DFT results

[DFT (r2SCAN)] AgMo in Cmmm, ε_biax = +1.6% in the (001) plane: D(E) averaged from about 0.2 eV below to about 0.2 eV above EF = 0.674 states/eV per atom, ⟨vF⟩ = 5.922 10⁵ m/s
[hybrid DFT (HSE06)] Sb2O3, sheet: computed energy band gap = 4.65 eV
[PBE+D3(BJ)] AlGaInP₃ in Imm2, ε_biax = -2% in the (001) plane: mean atomic volume = 21.5 Å3/atom
[SevenNet-l3i5+D3(BJ) (machine-learned potential)] Bi₂S₃ in R-3m: compression modulus = 37 GPa [lab value: Bi2S3 (Pnma): bulk modulus = 36.6 GPa (pressure-volume equation of state)]
[DFT (r2SCAN)] In₃NPAs in P3m1: Debye temperature from elastic constants = 268.2 K
[DFT (PBE)] normal spinel Ga₂CoO₄: net spin moment = 0.00 μB/atom
[DFT (LDA)] W₄S₃Se₅ in Cm, ε_biax = +0.75% in the (100) plane: harmonic mean of the directional hole effective masses = 0.697 m_e
[DFT (PBEsol)] GeSiO₄ in Cmmm, -1.6% uniaxial strain parallel to [100]: softest optical mode frequency at q = 0 (negative if unstable) = 176.2 cm-1, relative permittivity εr (electronic contribution, averaged over directions) = 3.873
[DFT (PBE)] Fe in I4/mmm, -1.6% uniaxial strain along [100]: mean atomic volume = 10.6 Å3/atom [lab value: unstrained Fe (Im-3m): volume = 11.84 Å³/atom (diffraction)]
[PBE+D3(BJ)] BiSe in Fm-3m: mean atomic volume = 28.1 Å3/atom [lab value: volume = 26.87 Å³/atom (diffraction)]
[DFT (r2SCAN)] V₂CrRb₃O₈ in P-3m1: net spin moment = 0.00 μB/atom
[DFT (PBE)] pyrochlore La2Ti2O7 in Fd-3m: mean atomic volume = 13.2 Å3/atom [lab value: La2Ti2O7 (P21): volume = 12.65 Å³/atom (diffraction)]